## GaCdPt<sub>4</sub>Y<sub>2</sub> (#164)
PET-OMat-S (machine-learned potential) results
lowest zone-center optical phonon frequency (negative if imaginary): 52.37 cm^-1

## COTe (#160), [11-20] axis strained uniaxially by +1%
r2SCAN+D3(BJ) results
remark: doubtful
electron effective mass: 1.09 m_e

## MnSe (manganese selenide) (#194)
PBEsol+SOC results
remark: not the ground state
net magnetization: 1.92 μ_B/atom

## Tl<sub>2</sub>ScYSe<sub>4</sub> (#10)
DFT-PBEsol results
electron effective mass: 0.71 m_e

## RuMo<sub>3</sub>Nb<sub>4</sub> (#47)
DFT-PBEsol results
formation energy from the elements: -0.19 eV atom⁻¹

## CrTe<sub>2</sub> (chromium ditelluride) (#58), (001) biaxial strain, ε = +1%
OFR2 results
remark: not the ground state
net magnetization: 0.00 μ_B/atom
measured: unstrained CrTe2 (P-3m1): saturation moment per atom 0.7 μB (magnetisation)

## Sn<sub>4</sub>NiCuZrHf (#25)
MACE-MPA-0 (machine-learned potential) results
G<sub>VRH</sub>: 26.59 GPa
modulus of elasticity (Hill average): 73.47 GPa
Poisson's ratio (Hill): 0.382
polycrystalline P-wave velocity: 3.912 km s⁻¹
speed of sound (shear waves, polycrystal): 1.711 km s⁻¹
θ<sub>D</sub>^el: 212.6 K

## AlFe<sub>6</sub>Si (#123)
DFT-HSE06 results
remark: doubtful: it relaxed to a cell whose proportions differ from the given one's by over 8%
density of electronic states g(E) within roughly 0.2 eV on either side of the Fermi level: 0.446 states/eV per atom
spin polarization ratio near the Fermi energy: -47.10 %
second-order elastic constant C<sub>11</sub>: 155.9 GPa
second-order elastic constant C<sub>12</sub>: 134.1 GPa
second-order elastic constant C<sub>13</sub>: 133.8 GPa
second-order elastic constant C<sub>33</sub>: 172.9 GPa

## Ti6Si2BC (C2/m), -1% biaxial strain in the (001) plane
TM results
density of electronic states g(E) within roughly 0.2 eV on either side of the Fermi level: 0.644 states/eV per atom

## Al<sub>4</sub>La<sub>3</sub>Ge<sub>2</sub> (#12)
DFT-PBEsol results
θ<sub>D</sub>^el: 372.6 K

## Ni<sub>5</sub>PtCoFe (#25)
DFT-r2SCAN results
density of electronic states g(E) within roughly 0.2 eV on either side of the Fermi level: 0.798 states/eV per atom
spin polarization ratio near the Fermi energy: -62.83 %
largest on-site spin moment: 3.030 μB

## Ca<sub>2</sub>Nb<sub>2</sub>O<sub>7</sub> (calcium pyroniobate) (#12)
MACE-MPA-0 (machine-learned potential) results
bulk elastic modulus: 76 GPa